Simulation summary

Ir4FeRu (space group Pmmm), neutral point defect V_Ru, 36-atom host supercell by GGA-PBEsol -> electronic density of states near the Fermi level (within about 0.4 eV) 1.056 states/eV per atom, DOS spin polarization near EF -2.47 %, total spin magnetic moment of the cell 11.5 μ_B, largest on-site spin moment 2.254 μ_B
AlNiLa (space group P21/c), point defect Si_Al, 1-in-8 replacement by DFT-LDA -> electronic density of states near the Fermi level (within about 0.4 eV) 0.622 states/eV per atom
MgRuAs (space group Pnma), neutral As interstitial, 24-atom cell by HISS -> electronic density of states near the Fermi level (within about 0.4 eV) 0.220 states/eV per atom
ZnRu3V2 (space group P4/mmm), point defect Cu_Ru (next to 6 Ru and 8 V), 1-in-12 replacement by r2SCAN+SOC -> electronic density of states near the Fermi level (within about 0.4 eV) 0.487 states/eV per atom
AlB2-type MgB2 (space group P6/mmm), Zr substituting for Mg, 6.25% Zr by GGA-PBEsol -> electronic density of states near the Fermi level (within about 0.4 eV) 0.211 states/eV per atom
NbW2Mo5 (space group I4/mmm), neutral Mo-on-W antisite, 32-atom cell by GGA-PBEsol -> electronic density of states near the Fermi level (within about 0.4 eV) 0.511 states/eV per atom
L10 NiCo by PBEsol+SOC -> electronic density of states near the Fermi level (within about 0.4 eV) 1.188 states/eV per atom, largest on-site spin moment 1.639 μ_B, maximum absolute site-resolved orbital moment m_orb 0.082 μ_B [observed: NiCo (alloy, Fm-3m): ordered moment = 1.8 μB (for Co, neutron diffuse scattering)]
GaIn8Pt3 (space group Pm-3m), neutral point defect V_Pt, 24-atom host supercell by HSE03 -> electronic density of states near the Fermi level (within about 0.4 eV) 0.315 states/eV per atom
Ti3Pd2Al2 (space group R-3m), neutral Al-on-Ti antisite (next to 6 Al, 4 Pd and 4 Ti), 28-atom cell by GGA-PBEsol -> electronic density of states near the Fermi level (within about 0.4 eV) 0.885 states/eV per atom, DOS spin polarization near EF 4.32 %, total spin magnetic moment of the cell 4.534 μ_B, largest on-site spin moment 0.807 μ_B
FeCo3Al4 (space group P4/mmm) by mBEEF -> electronic density of states near the Fermi level (within about 0.4 eV) 0.372 states/eV per atom, DOS spin polarization near EF -25.12 %, largest on-site spin moment 0.383 μ_B
Pt5PdTe12 (space group C2/m), Se substituting for Te (site 1 of 4), 1 in 24 by r2SCAN+rVV10 -> electronic density of states near the Fermi level (within about 0.4 eV) 0.354 states/eV per atom
CoNb3 (space group Pm-3n) by LDA (VWN) -> electronic density of states near the Fermi level (within about 0.4 eV) 1.073 states/eV per atom
Ni5Fe (space group P2/m) by GGA-PBEsol -> electronic density of states near the Fermi level (within about 0.4 eV) 1.043 states/eV per atom, DOS spin polarization near EF -56.30 %, largest on-site spin moment 2.762 μ_B
Ta2Se (space group P4/nmm) by DFT-LDA -> electronic density of states near the Fermi level (within about 0.4 eV) 0.599 states/eV per atom
BaAuZn2Ga (space group I4mm), Ca substituting for Ba, 1 in 5 by GGA-PBEsol -> electronic density of states near the Fermi level (within about 0.4 eV) 0.477 states/eV per atom
Zr6NO (space group P-31c), neutral point defect V_N, 32-atom host supercell by r²SCAN -> electronic density of states near the Fermi level (within about 0.4 eV) 0.631 states/eV per atom